Calculated properties

- Ga3Al2P4Sb (R3m): MACE-MPA-0 (machine-learned potential) V/N 22.3 Å³/atom
- tetragonal Hf3Ru2Ga (P4/mmm): r²SCAN+SOC V/N 17.3 Å³/atom
- orthorhombic La2Cu5Au (Amm2): r²SCAN V/N 19.6 Å³/atom
- tetragonal Ti4SiBi2 (I4/mcm): r²SCAN V/N 19.4 Å³/atom
- monoclinic Cd4Sn2SeS7 (Pm): HSE06 V/N 27.6 Å³/atom
- rhombohedral In3GaPSb3 (R3m): MACE-MPA-0 (machine-learned potential) V/N 32.0 Å³/atom
- rhombohedral In3AlP4 (R-3m): PET-OMAD-S (machine-learned potential) V/N 19.2 Å³/atom
- hexagonal Ta2VCo3 (P6_3/mmc): PBEsol V/N 12.7 Å³/atom
- Nb2IrCo3 (P63/mmc): r²SCAN+rVV10 V/N 13.2 Å³/atom
- rhombohedral Ba2AuO2Cl (R-3m): r²SCAN V/N 26.0 Å³/atom
- hexagonal VPd3 (P6_3/mmc): SevenNet-l3i5 (machine-learned potential) V/N 14.8 Å³/atom; vs observed: VPd3 (I4/mmm): volume 14.34 Å³/atom (diffraction)
- BaYAg2 (P4/mmm): r²SCAN V/N 28.2 Å³/atom
- Ti4Pt4AlInSb2 (I-4): HSE06 V/N 19.0 Å³/atom
- ZrTi2Ir2RhIn3 (Amm2): HSE06 V/N 17.4 Å³/atom
- trigonal K2Sr2Ge2O7 (P-3): MACE-MPA-0 (machine-learned potential) V/N 19.7 Å³/atom
- B1 cadmium telluride: PET-OMat-S (machine-learned potential) V/N 28.9 Å³/atom; vs observed: CdTe (F-43m): volume 34.01 Å³/atom (diffraction)
- orthorhombic KAlSeTe (I2_12_12_1): HSE06 V/N 33.0 Å³/atom
- monoclinic Ga2AlB2P5 (Cm): r²SCAN+D4 V/N 16.3 Å³/atom
- WO3 (P4/nmm): HSE06 V/N 13.9 Å³/atom; vs observed: volume 13.83 Å³/atom (diffraction)
- tetragonal ScZrAl (I4mm): r²SCAN V/N 21.0 Å³/atom
- orthorhombic potassium monophosphide (P2_12_12_1): PET-OMAD-S (machine-learned potential) V/N 27.1 Å³/atom; vs observed: volume 27.59 Å³/atom (diffraction)
- rhombohedral Pt6TeSe5 (R32): PET-MAD-S 1.6 (machine-learned potential) V/N 19.8 Å³/atom
- Mg6TeSe5 (C2/m): r²SCAN V/N 21.5 Å³/atom
- triclinic Ta9V3Nb2 (P1): HSE06 V/N 17.1 Å³/atom